DFT results

| Compound | Symmetry | System | Theory | Remark | Result | experiment |
|---|---|---|---|---|---|---|
| orthorhombic cobalt monophosphide | - | - | BEEF-vdW | - | polycrystalline shear modulus G 108 GPa; polycrystalline Young's modulus E 270 GPa; aggregate Poisson's ratio 0.257; C11 335 GPa; C12 125 GPa; C13 110 GPa | - |
| wurtzite zinc sulphide | - | - | DFT (r2SCAN) | - | ε(0) 8.3 | ZnS (F-43m): static permittivity = 8.9 (300 K, oscillator fit to infrared reflectivity) |
| strontium tetraborate | Pmn2_1, No. 31 | - | HSE06+D3 | - | theoretical minimum vertical gap between the valence and conduction bands 9.69 eV | - |
| Bi12SiO20 | I23 | - | rev-vdW-DF2 | - | a-axis lattice constant 10.146 angstrom | a = 10.104 Å (cubic, 296 K) |
| aluminium iodide | P2_1/c, No. 14 | - | r2SCAN0 | - | a-axis lattice constant 9.813 angstrom; cell length b 6.315 angstrom; cell length c 12.272 angstrom; beta 108.15 ° | - |
| orthorhombic Ag8SnSe6 | - | structure relaxed at the r²SCAN level | B3LYP | it relaxed far from the starting structure | theoretical band gap Eg 1.10 eV | band gap = 0.82 eV |
| ZrSiS | P4/nmm | - | optB86b-vdW | - | bulk modulus 135 GPa | bulk modulus = 141 GPa (tetragonal PbFCl-type, high-pressure synchrotron XRD) |
| Ba4Au3Ge20 | Pm-3n, No. 223 | - | B3LYP | perhaps far from converged in the k-mesh | θD 199 K | Debye temperature = 251 K (type-I clathrate, diffraction, powder XRD ADPs) |
| C15 ZrCo2 | - | - | r2SCAN0 | - | spin moment per Zr atom 0.76 Bohr magnetons; spin moment per Co atom 2.14 Bohr magnetons | - |
| yttrium nickel borocarbide | I4/mmm, No. 139 | - | HSE06+D3 | - | C33 272 GPa; C44 71.6 GPa; C66 140 GPa | C33 = 261 GPa (300 K, ultrasound), C44 = 67 GPa (single crystal, 300 K, ultrasonic time of flight), C66 = 142 GPa (300 K, ultrasound) |
| zinc blende indium antimonide | - | - | r2SCAN+rVV10 | without LO-TO splitting | highest-frequency Γ mode without LO–TO splitting 178 cm⁻¹ | highest zone-centre phonon = 179.6 cm⁻¹ (zincblende, 300 K, polarized micro-Raman) |
| rock salt uranium monoxide | - | - | B3LYP | - | theoretical band gap Eg 0.00 eV | - |
| V5Ge3 | I4/mcm, No. 140 | - | MS2 | - | V/N 13.6 A^3/atom | V5Ge3 (P63/mcm): volume = 14.23 Å³/atom (diffraction) |
| BaLa2In2S7 | Pbam, No. 55 | - | HSE06+D3 | - | V/N 23.4 A^3/atom | - |
| rock salt quicklime | Fm-3m, No. 225 | - | DFT-PBEsol | - | a-axis lattice constant 4.767 angstrom | a = 4.811 Å |
| K3SmGa3B12S12I | P6_322, No. 182 | - | B3LYP | - | formation energy -0.94 eV atom⁻¹ | - |
| pyrite-type SiAs2 | Pa-3 | - | vdW-DF-cx | - | a-axis lattice constant 6.044 angstrom | a = 6.023 Å (diffraction) |
| cuprous chromite | R-3m, No. 166 | - | PBE+U | - | highest Γ-point phonon frequency including LO-TO splitting 710 cm⁻¹ | - |
| GdFe3(BO3)4 | R32 | - | optB86b-vdW | - | C33 194 GPa; C44 41.0 GPa; C66 58.6 GPa | - |
| orthorhombic perovskite neodymium gallate | - | - | vdW-DF-cx | - | formation energy -2.79 eV atom⁻¹ | - |
| bis-boronic acid | P2_1/c, No. 14 | - | BEEF-vdW | - | theoretical minimum vertical gap between the valence and conduction bands 5.00 eV | - |
| wolframite-type magnesium molybdate | P2/c, No. 13 | - | B3LYP | - | ε(0) 15.4 | MgMoO4 (C2/m): static permittivity = 7.07 (ceramic, microwave frequency) |
| cesium silver bismuth chloride double perovskite | - | - | r2SCAN+rVV10 | - | bulk modulus 32 GPa | - |
| C15 CaAl2 | Fd-3m | - | r2SCANh | - | bulk modulus 61 GPa | bulk modulus = 47 GPa |